Zn2NiFe3O8 (No. 12) by r2SCANh -> highest magnetic moment on any atom 3.99 Bohr magnetons, spontaneous magnetization 0.00 T, energy advantage of parallel spin alignment over the best alternative arrangement -8 meV per magnetic atom
Cd2SnSiP4 (I-4) by r2SCAN -> cell volume per atom 23 A^3/atom
Sr6Pb7Mn13O39 (No. 1) by HSE06 (remark: the magnetic order is undecided) -> highest magnetic moment on any atom 2.46 Bohr magnetons, spontaneous magnetization 0.05 T, energy advantage of parallel spin alignment over the best alternative arrangement -1 meV per magnetic atom
LiCaMg3N3 (R3m) by r2SCAN+rVV10 -> elastic shear modulus 84 GPa, modulus of elasticity in tension 201 GPa
CaIn2P2 (R-3m) by HSE06+D3 -> cell volume per atom 24 A^3/atom [lab value: CaIn2P2 (P63/mmc): volume 24.39 Å³/atom (90 K, diffraction)]
Ag3SO4 (Fm-3m) by DD-RSH-CAM with spin-orbit coupling -> calculated difference between the lowest direct and fundamental band gaps (E_dir − E_g) in DD-RSH-CAM 0.01 eV
Sr2La2Mg2TaSbO12 (No. 4) by HSE06 -> integrated molar absorption coefficient of the strongest IR line at the HSE06 level 1136 km/mol per formula unit, volume-normalised total infrared band strength at the HSE06 level 64.20 km/mol per Å³, relative contribution of the most intense peak to the total infrared intensity at the HSE06 level 7 %, HSE06 maximum zone-center phonon frequency without the non-analytical term correction 800 cm^-1
LaYAl4 (No. 216) by r2SCAN -> net spin moment 0.0 μB/atom
B20 CoGe, (110) facet by r2SCAN (remark: on the first side of (110), nearest to Co) -> adsorption energy ΔE_ads of CH4 dissociated into neighboring fragments, calculated with r2SCAN 0.97 eV
KLa2AlSe5 (I4/mcm) by r2SCAN -> elastic shear modulus 27 GPa, modulus of elasticity in tension 67 GPa
Cs2Ba2SrO4 (No. 156) by r2SCAN+rVV10 -> elastic shear modulus 14 GPa, modulus of elasticity in tension 38 GPa
Ir2GeSb (No. 11), (101) facet by r2SCAN -> work function Φ 5.0 eV
PbLa2S4 (No. 122) by r2SCAN+rVV10 -> theoretical density 6.03 g cm⁻³, energy relative to competing phases 4 meV atom⁻¹, cohesive energy (E_coh) 5.39 eV/atom
Cu2SbAsTe2 (No. 31) by r2SCAN -> net spin moment 0.0 μB/atom
MoAlSi (No. 62) by r2SCAN -> bulk modulus B 183 GPa
MnCr2N3 (No. 182), (10-10) facet by r2SCAN -> specific surface energy 2.4 J/m2
HfSnO4 (No. 65), (110) facet by r2SCAN -> specific surface energy 1.4 J/m2
W2SiB2 (No. 59), (112) facet by r2SCAN -> work function Φ 4.8 eV
Ag2CdSiO4 (No. 7) by r2SCAN+rVV10 -> theoretical density 6.32 g cm⁻³, energy relative to competing phases 52 meV atom⁻¹, cohesive energy (E_coh) 4.49 eV/atom
Ni4Pt7 (No. 2) by r2SCAN -> cell volume per atom 14 A^3/atom
PbSeO4 (C2/c) by G₀W₀@r2SCAN, before the exciton -> calculated E_g (G0W0, no excitonic correction) 5.27 eV
RbSbOF4 (P21/m) by r2SCAN+rVV10 -> theoretical density 4.60 g cm⁻³, energy relative to competing phases -27 meV atom⁻¹, cohesive energy (E_coh) 4.07 eV/atom
Nb2O5 (No. 172) by HSE06 -> calculated E_g (direct) 4.04 eV [lab value: Nb2O5 (orthorhombic, Pbam): band gap 3.5 eV]
CuTi11O24 (C222) by r2SCAN+U (remark: the magnetic order is undecided) -> net spin moment 0.0 μB/atom